Simulation summary

Mg4CuSi in I422
functional: PET-OMat-S (machine-learned potential)
bulk modulus: 53 GPa

InCuSe2 in P3m1
functional: N12
volume: 24.4 Å³ per atom
expt.: InCuSe2 (I-42d): volume 24.26 Å³/atom (diffraction)